{"formula": "TaOI3", "sg": "C2/m", "xc": "r2SCAN+rVV10", "atomic volume [Å³/atom]": 31}
{"formula": "Ti2V2W2Zn", "sg": "I4/mmm", "xc": "DFT-LDA", "atomic volume [Å³/atom]": 14}
{"formula": "half-Heusler HfCoBi", "xc": "r2SCAN+rVV10", "atomic volume [Å³/atom]": 19}
{"formula": "ordered Zr0.5Ti0.5NbO3N", "sg": "P-1", "xc": "r2SCAN meta-GGA", "atomic volume [Å³/atom]": 11}
{"formula": "hexagonal GeSb2Te4", "xc": "rev-vdW-DF2", "atomic volume [Å³/atom]": 31}
{"formula": "ZnRu2Te5", "sg": "Imm2", "xc": "r2SCAN+rVV10", "atomic volume [Å³/atom]": 24}
{"formula": "ordered HgTa0.5Nb0.5O3", "sg": "P1", "xc": "HSE06 hybrid DFT", "atomic volume [Å³/atom]": 18}
{"formula": "NaCa2Nb3N6", "sg": "C2/m", "xc": "r2SCAN meta-GGA", "atomic volume [Å³/atom]": 12}
{"formula": "YInBi2", "sg": "P2_1/m", "xc": "r2SCAN+rVV10", "atomic volume [Å³/atom]": 29}
{"formula": "LuTiN2", "sg": "P4/nmm", "xc": "r2SCAN+rVV10", "atomic volume [Å³/atom]": 11}
{"formula": "CsRb2Hf3Ge3TaO16", "sg": "Cm", "xc": "PBE0", "atomic volume [Å³/atom]": 21}
{"formula": "MnO2", "sg": "Pbcn", "measured": "MnO2 (P42/mnm): volume = 9.25 Å³/atom (diffraction)", "xc": "HSE06 hybrid DFT", "atomic volume [Å³/atom]": 9}
{"formula": "MgAl2Zr6N9", "sg": "R3m", "xc": "r2SCAN meta-GGA", "atomic volume [Å³/atom]": 12}
{"formula": "ordered In0.5Ga0.5P", "sg": "P3m1", "xc": "r2SCAN meta-GGA", "atomic volume [Å³/atom]": 23}
{"formula": "Si2CS2", "sg": "I-4m2", "xc": "HSE06+D3", "atomic volume [Å³/atom]": 16}
{"formula": "NbMoC2", "sg": "P6_3/mmc", "xc": "r2SCAN meta-GGA", "atomic volume [Å³/atom]": 11}
{"formula": "TaW3Si8", "sg": "P4/mmm", "xc": "r2SCAN meta-GGA", "atomic volume [Å³/atom]": 14}
{"formula": "Li5Sc4TiIr4TlSn5", "sg": "I-4", "xc": "r2SCANh", "atomic volume [Å³/atom]": 17}
{"formula": "Y3Al3Cr2O12", "sg": "Ia-3d", "xc": "r2SCAN+U", "atomic volume [Å³/atom]": 11}
{"formula": "Ge5SeS4", "sg": "R3m", "xc": "r2SCAN meta-GGA", "atomic volume [Å³/atom]": 22}
{"formula": "ScZr4Os5", "sg": "R-3m", "xc": "r2SCAN meta-GGA", "atomic volume [Å³/atom]": 17}
{"formula": "NdOs2", "sg": "P63/mmc", "xc": "r2SCAN meta-GGA", "atomic volume [Å³/atom]": 19}
{"formula": "PtGeSe", "sg": "P2_13", "measured": "PtGeSe (Pca21): volume = 18.24 Å³/atom (diffraction)", "xc": "r2SCAN+rVV10", "atomic volume [Å³/atom]": 18}
{"formula": "TaNiAl", "sg": "F-43m", "xc": "r2SCAN meta-GGA", "atomic volume [Å³/atom]": 16}
{"formula": "CsCuVO4", "sg": "Pna2_1", "xc": "r2SCAN+U", "atomic volume [Å³/atom]": 18}
{"formula": "ordered BeTe0.8Se0.2", "sg": "Imm2", "xc": "r2SCAN+rVV10", "atomic volume [Å³/atom]": 21}
{"formula": "V2MoO8", "sg": "Cmm2", "measured": "volume = 13.18 Å³/atom (diffraction)", "xc": "r2SCAN+rVV10", "atomic volume [Å³/atom]": 13}
{"formula": "Lu2GeI2", "sg": "R-3m", "xc": "r2SCAN+D4", "atomic volume [Å³/atom]": 31}
{"formula": "Ag5Br2Cl4", "sg": "R-3m", "xc": "rev-vdW-DF2", "atomic volume [Å³/atom]": 25}
{"formula": "Ca2TiO3", "sg": "Immm", "xc": "r2SCAN meta-GGA", "atomic volume [Å³/atom]": 13}
{"formula": "PbRh2O4", "sg": "Pmmn", "xc": "r2SCAN meta-GGA", "atomic volume [Å³/atom]": 14}
{"formula": "K2Ni3TeO8", "sg": "P21/c", "xc": "r2SCAN+U", "atomic volume [Å³/atom]": 14}